Crystal  Space group  observed  Theory  Volume per atom [Å³ per atom]
Zr7NiTe14  P3, No. 143  -  r²SCAN  31.7
Al2BeCuLiS5  P21, No. 4  -  r²SCAN  18.0
RhZn3Se4  P-43m, No. 215  -  r²SCAN  23.0
Zn2TlCl5  Fd-3m, No. 227  -  r2SCAN+rVV10  27.3
AgRhMg2Sb2  P21/m, No. 11  -  r2SCAN+rVV10  20.5
SnCr3C6SbTe2  P3m1, No. 156  -  SCAN  18.3
Cu2SiSe3  Imm2, No. 44  -  r²SCAN  20.7
Ti2ScO4  Cmmm, No. 65  -  PBEsol  10.4
TaSr2N3  C2/c, No. 15  volume = 17.68 Å³/atom (diffraction)  r²SCAN  17.8
BiAlF6  R-3  -  r²SCAN  10.9
Al9O  P3m1, No. 156  -  r2SCAN+rVV10  14.8
AlThBaP3  Cmcm, No. 63  -  r²SCAN  27.2
ScS  P63/mmc  ScS (Fm-3m): volume = 17.23 Å³/atom (diffraction)  PBEsol  17.4
Ge3F8  P21/c  -  HSE06  14.9
PaPt2In  Pnma  -  r²SCAN  20.8
B-type Sm2O3  -  volume = 14.97 Å³/atom (diffraction)  r²SCAN  15.0